DFT results

r2SCAN meta-GGA run on Cd3HgZn2S6 [Cm] finished: theoretical energy gap = 1.35 eV
rev-vdW-DF2 run on SnMoSe4 [No. 187], -3% equibiaxial strain in (0001), other strain components zero finished: average DOS within approximately ±0.2 eV of the Fermi level = 0.413 states/eV per atom, elastic strain energy = 19.66 meV/atom, average in-plane stress (tensile positive) = -4.498 GPa
DFT (PBE) run on FeSbTe4 [No. 10], sheared by +1.8% between the [010] and [001] axes finished: theoretical energy gap = 0.00 eV
PBE+rVV10L run on RuCuGa4 [No. 47], +1.5% equibiaxial strain in (001), other strain components zero finished: average DOS within approximately ±0.2 eV of the Fermi level = 0.366 states/eV per atom
DFT-LDA run on MnTiO4 [No. 65], +2.4% equibiaxial strain in (100), other strain components zero finished: max. atomic spin moment m_s = 2.514 μ_B, elastic strain energy = 20.70 meV/atom, average in-plane stress (tensile positive) = 14.28 GPa
rigid-ion Morse (force field) run on BaSrTi2O6 (BST 50/50) [No. 38], +1.5% strain along the [001] axis, no transverse cell relaxation (remark: doubtful) finished: elastic strain energy = 1.966 meV/atom, applied uniaxial stress (σ > 0 for tension) = 3.288 GPa
DFT-LDA run on AlBN2 [R3m], +0.5% uniaxial strain along [0001] finished: cell volume per atom = 8.0 Å³ per atom
DFT (PBE) run on wurtzite copper monoiodide, +2% axial strain in the [0001] direction (remark: without LO-TO splitting) finished: ω_max(Γ) = 128 1/cm [lab value: unstrained CuI (F-43m): highest zone-centre phonon = 133 cm⁻¹ (single crystal, 80 K, Raman)]
EAM (force field) run on W2PtNi [Pmmm], +1.5% biaxial strain in the (001) plane, other dimensions held finished: min. optical phonon freq. at Γ (imag. as negative) = 33.10 1/cm
PBE+D3(BJ) run on TiSn2S6 [No. 164], biaxially strained by +2.4% in the (0001) plane finished: (0001) out-of-plane strain = -1.832 %
DFT (PBE) run on CaCo2O4 [No. 2], keeping the CaMn2O4 lattice finished: mean nearest-neighbour distance = 1.927 Å, average distance from the Co site to its 4 nearest neighbors = 1.867 Å
MACE-MPA-0 (machine-learned potential) run on TmYAg2 [No. 225] finished: cell volume per atom = 23.8 Å³ per atom
PET-MAD-S 1.6 (machine-learned potential) run on Hg2ZnS2Se [No. 8] finished: bulk modulus = 57 GPa
PBE+D3(BJ) run on WSTe [No. 187], +3.6% axial strain in the [11-20] direction finished: cell volume per atom = 20.9 Å³ per atom
DFT-LDA run on L12 MnNi3 [No. 221], biaxially strained by -0.75% in the (001) plane finished: average DOS within approximately ±0.2 eV of the Fermi level = 1.040 states/eV per atom, mean magnitude of the group velocity on the Fermi surface = 2.603 10⁵ m/s, spin polarization near E_F = -2.50 %, max. atomic spin moment m_s = 3.406 μ_B [lab value: unstrained MnNi3 (Pm-3m): ordered moment = 3.2 μB (for Mn, ordered alloy)]
DFT (PBE) run on BiAlO3 [R3m] finished: cell volume per atom = 11.5 Å³ per atom
DFT-LDA run on TaSi2 (tantalum disilicide) [No. 139] finished: theoretical energy gap = 0.00 eV [lab value: TaSi2 (P6422): band gap = 0 eV (a metal, no gap)]
DFT (PBEsol) run on B8 magnesium telluride, biaxially strained by -1% in the (10-10) plane finished: hole effective mass m_h* harmonically averaged over directions = 0.281 m₀, elastic strain energy = 1.585 meV/atom, average in-plane stress (tensile positive) = -0.959 GPa
MACE-MPA-0 (machine-learned potential) run on RbKTe3 [No. 36] (remark: without LO-TO splitting) finished: ω_max(Γ) = 147 1/cm
PET-OMAD-S (machine-learned potential) run on CuIn [No. 123], initial space group Cmmm finished: relative energy vs. the P4/mmm polymorph = 0.00 meV/atom
DFT (PBE) run on cubic strontium zirconium trioxide [No. 221] finished: density = 5.176 g/cm3, mean nearest-neighbour distance = 2.260 Å, unit-cell parameter a = 4.175 Å, average distance from the Zr site to its 6 nearest neighbors = 2.087 Å [lab value: density = 5.48 g/cm³ (cubic perovskite, pycnometry), a = 4.154 Å (cubic perovskite, high-temperature phase, stable above 1360 K)]
PBE+D3 run on Sn2GeSi [No. 115], at 4.5 gigapascals (remark: without LO-TO splitting) finished: ω_max(Γ) = 357 1/cm
HSE06@PBE run on Sr2HfSnO6 [No. 225] finished: theoretical direct band gap = 5.854 eV
DFT (PBEsol) run on Cd2HfZrO6 [P4/mmm] finished: density = 7.253 g/cm3, mean nearest-neighbour distance = 2.201 Å, unit-cell parameter a = 5.761 Å, lattice constant c = 4.074 Å, average distance from the Cd site to its 12 nearest neighbors = 2.881 Å
PET-OMat-S+D3(BJ) (machine-learned potential) run on Bi2Te3 (dibismuth tritelluride) [No. 166] finished: elastic modulus C44 = 26.48 GPa, Poisson's ratio (Voigt–Reuss–Hill average) = 0.312 [lab value: C44 = 27.4 GPa (at room temperature, on a single crystal)]
DFT (PBEsol) run on zincblende tantalum(III) nitride finished: density of states at the Fermi energy = 0.707 states/eV per atom, mean magnitude of the group velocity on the Fermi surface = 3.625 10⁵ m/s, relative energy vs. the P-62m polymorph = 555.5 meV/atom
DFT (PBEsol) run on K2Sn2CS [No. 156], sheared by +2.25% between the [1-100] and [0001] axes finished: theoretical energy gap = 0.00 eV
DFT (PBEsol) run on BaSrZrHfO6 [Pmmm] finished: electron band mass = 0.47 m₀
DFT (PBEsol) run on HgMg3S2Se2 [No. 25] finished: θ_D from elastic constants = 224.5 K
EAM (force field) run on Fe2PtPd [Pmmm] finished: min. optical phonon freq. at Γ (imag. as negative) = 81.78 1/cm
DFT (PBEsol) run on SiP2O7 [P63/m], -1% biaxial strain in the (0001) plane finished: cell volume per atom = 11.5 Å³ per atom [lab value: unstrained SiP2O7 (P21/c): volume = 11.01 Å³/atom (diffraction)]
vdW-DF-cx run on Cd2ZnS3 [P3m1] finished: hole effective mass m_h* harmonically averaged over directions = 0.313 m₀